Computed values

1. tetragonal TaV5Mo2 (I4/mmm): DFT-r2SCAN magnetisation 0.23 T, spin polarisation at Fermi level -27 %
2. triclinic Ag2Zn3Ga (P-1): DFT-r2SCAN volume 15.5 Å³ per atom
3. rhombohedral Na4Y3TiS8 (R-3m): r2SCAN shifted to the HSE06 gap refractive index at 589 nm (across c) 2.29, refractive index at 589 nm (along c) 2.16
4. polar orthorhombic ZrO2: GW (G0W0 from r2SCAN) calculated band gap 5.82 eV; vs measured: ZrO2 (P21/c): band gap 5.5 eV
5. tetragonal CaScZrIr2 (I-4m2): DFT-r2SCAN mean interband ε2 from 800 to 2500 nm 21
6. monoclinic Ni6(P3O10)(P2O7)2 (P2_1/m): r2SCAN+U formation energy -2.07 eV per atom
7. monoclinic Ca3NS (C2/c): r2SCAN shifted to the HSE06 gap refractive index at 589 nm (at 42° from a) 2.12, refractive index at 589 nm (at 34° from c) 2.62, refractive index at 589 nm (along b) 2.67
8. tetragonal Yb2Pd2In (P4/mbm): DFT-r2SCAN plasma frequency 3.01 eV, rms Fermi velocity 3.12 ×10⁵ m/s, resistivity times mean free path 18.9 ×10⁻¹⁶ Ω m², lowest plasma frequency 2.97 eV, highest plasma frequency 3.02 eV, resistivity times mean free path along best axis 18.5 ×10⁻¹⁶ Ω m²
9. monoclinic TlBiO2 (C2/c): r2SCAN+rVV10 volume 20.4 Å³ per atom
10. Cs7SbH2Br2 (Imm2): r2SCAN+rVV10 formation energy -0.91 eV per atom
11. trigonal RbK3Mo2O8 (P-3m1): DFT-r2SCAN electrons per atom (filled shells, Rb 4p) 6.0, band centre from the valence band top (filled shells, Rb 4p) -7.93 eV, electrons per atom (filled shells, K 3p) 6.0, band centre from the valence band top (filled shells, K 3p) -11.42 eV, electrons per atom (filled shells, Mo 4d) 3.5, band centre from the valence band top (filled shells, Mo 4d) -2.94 eV
12. orthorhombic WMoCo6 (Pmm2): DFT-r2SCAN states at the Fermi level 0.79 per eV per atom
13. Rb2AgPu3O12 (R-3m): r2SCAN+U magnetisation 0.037 T
14. tetragonal SmVO4 (I4_1/amd): DFT-HSE06 (remark: 4f levels left out) calculated least direct gap 4.51 eV
15. hexagonal YSc2Mg6 (P6/mmm): DFT-r2SCAN states at the Fermi level per eV per atom of its element (Y 4d) 1.20, states at the Fermi level per eV per atom of its element (Sc 3d) 1.57
16. tetragonal C8F8 (I4_1/a): r2SCAN+rVV10 electron density of states mass 19 m_e, effective density of conduction states at 300 K 2e+21 per cm³, distance to the next conduction band 0.00 eV, hole mass 9.5 m_e, hole density of states mass 9.9 m_e, effective density of valence states at 300 K 7.8e+20 per cm³
17. La5Ga5Al2 (C2/m): DFT-r2SCAN states at the Fermi level 0.58 per eV per atom
18. Y3Pd2Al7 (R-3m): DFT-r2SCAN nearest neighbours (Pd–Al) 2.57 Å, nearest neighbours (Al–Al) 2.70 Å, nearest neighbours (Y–Pd) 3.17 Å, nearest neighbours (Y–Al) 3.22 Å
19. orthorhombic Y3CBi (Cmmm): DFT-r2SCAN absorption of a small sphere in water (400 to 700 nm) 14 μm²/μm³, absorption of a small sphere in water (700 to 1350 nm) 7.8 μm²/μm³
20. Cs2PdIrO4 (Amm2): DFT-r2SCAN electron density of states mass 28 m_e, effective density of conduction states at 300 K 3.6e+21 per cm³, distance to the next conduction band of its spin 0.02 eV, hole mass 3.3 m_e, hole density of states mass 11 m_e, effective density of valence states at 300 K 9.3e+20 per cm³
21. SrBi2O4 (I41): r2SCAN shifted to the HSE06 gap onset of direct absorption at 1 per μm 3.72 eV, calculated onset above band gap 0.21 eV, onset of direct absorption at 10 per μm 3.89 eV, direct absorption at 589 nm 0.00 per μm, efficiency of an ideal solar cell 0.5 μm thick by direct absorption 0.7 %
22. bodieite (Bi2(SO4)(TeO3)2): DFT-r2SCAN electron density of states mass 3.5 m_e, effective density of conduction states at 300 K 1.6e+20 per cm³, distance to the next conduction band 0.10 eV, hole mass 4.9 m_e, hole density of states mass 4.2 m_e, effective density of valence states at 300 K 2.2e+20 per cm³
23. monoclinic La6AsSe3S2 (C2/m): r2SCAN+rVV10 states at the Fermi level 0.50 per eV per atom
24. tetragonal V5CrMn4 (P4/mmm): DFT-r2SCAN electrons per atom (filled shells, V 3d) 3.9, band centre from the Fermi level (filled shells, V 3d) -1.92 eV, electrons per atom (filled shells, Cr 3d) 5.2, band centre from the Fermi level (filled shells, Cr 3d) -1.66 eV, electrons per atom (filled shells, Mn 3d) 5.8, band centre from the Fermi level (filled shells, Mn 3d) -2.43 eV